Calculated properties

orthorhombic ordered Ba0.75Ca0.25Te (Cmmm, #65), biaxially strained by +1% in the (001) plane; DFT-PBEsol; atomic volume 39.7 A^3/atom
tetragonal Au2Cd3Ir (P4/mmm, #123); DFT-PBEsol; bulk resistivity × MFP, c direction 11.83 10⁻¹⁶ Ω m²
trigonal ordered TiMoSe2.5Te1.5 (P3m1, #156); r²SCAN+rVV10; atomic volume 23.4 A^3/atom
hexagonal AlCLaO (P63mc, #186); DFT-r2SCAN; density ρ 5.208 g cm⁻³; ⟨dNN⟩ 2.050 Å; a 3.653 Å; lattice parameter c 10.70 Å; mean distance d_avg of the 6 nearest atoms from the La site 2.559 Å
cubic HfNb (Fd-3m, #227); AM05; DOS near EF (about ±0.2 eV) 1.609 states/eV per atom; average vF 4.304 10⁵ m/s
trigonal PtS2Se2Ti (P-3m1, #164), at 3 GPa; DFT (LDA); DOS near EF (about ±0.2 eV) 0.252 states/eV per atom
cubic Cu4NbRh (F-43m, #216), at 9 GPa; HSE12; calculated bandgap energy 0.00 eV
orthorhombic ordered Cs0.75Rb0.25Br (Cmmm, #65), +1% [001] uniaxial strain; DFT-PBEsol; calculated minimum direct energy gap 4.256 eV
cubic In4Pt (Pm-3m, #221); DFT-r2SCAN; formation energy per atom -0.16 eV atom⁻¹
cubic Ca6Se8Zr (Fm-3m, #225), at 1 GPa; DFT-PBEsol; lowest zone-center optical phonon frequency (negative if imaginary) 73.25 1/cm; mean electronic dielectric constant ε∞ 6.321; directionally averaged long-wavelength refractive index 2.514; optical birefringence (extraordinary minus ordinary) 0.000
orthorhombic Br4O4Sc3V (Fmm2, #42); r²SCAN+D3(BJ)-ATM; maximum local spin moment 1.644 μ_B
tetragonal tungstia (P-421m, #113); DFT-HSE06 (remark: doubtful: two programs disagree under PBEsol); ⟨dNN⟩ 1.772 Å
Ra2YAsO6 (Fm-3m); BEEF-vdW (remark: doubtful); directionally averaged hole effective mass (harmonic mean) 1.749 m₀
orthorhombic LaPd4Pt (Cmmm, #65); DFT-r2SCAN; atomic volume 18.4 A^3/atom
chalcopyrite ZnGeP2 (I-42d), +0.5% biaxial strain in the (110) plane; DFT-PBEsol; calculated bandgap energy 1.09 eV [measured: unstrained ZnGeP2 (I-42d): band gap 2.0 eV (single crystal, absorption edge and electroreflectance)]
rhombohedral AuCl6InLi2 (R3, #146); DFT-PBEsol; calculated minimum direct energy gap 1.990 eV
monoclinic ordered La2GaSi1.5Ge1.5 (C2, #5); SevenNet-0 (machine-learned potential) (remark: doubtful: it relaxed to a cell whose proportions differ from the given one's by over 8%); atomic volume 23.1 A^3/atom
tetragonal Nb2Ru3Ti (P4/mmm, #123); PET-OMat-S (machine-learned potential); formation energy per atom -0.36 eV atom⁻¹
hexagonal Ba2Ir (P63mc, #186); DFT-HSE06; formation energy per atom -0.11 eV atom⁻¹
tetragonal K2O7SrTa2 (I4/mmm, #139); DFT (LDA); atomic volume 13.7 A^3/atom [measured: volume 14.42 Å³/atom (diffraction)]
tetragonal molybdenum diboride (I41/amd, #141); LAK; DOS near EF (about ±0.2 eV) 0.420 states/eV per atom
ScAl3N4 (Pm); DFT-HSE06; calculated bandgap energy 4.94 eV
monoclinic arsenic dioxide (P21, #4); HSE06+D3(BJ); calculated bandgap energy 3.97 eV
orthorhombic ordered Ta1.5Nb2.5Au (Amm2, #38), at 4 GPa; vdW-DF-cx; DOS near EF (about ±0.2 eV) 0.904 states/eV per atom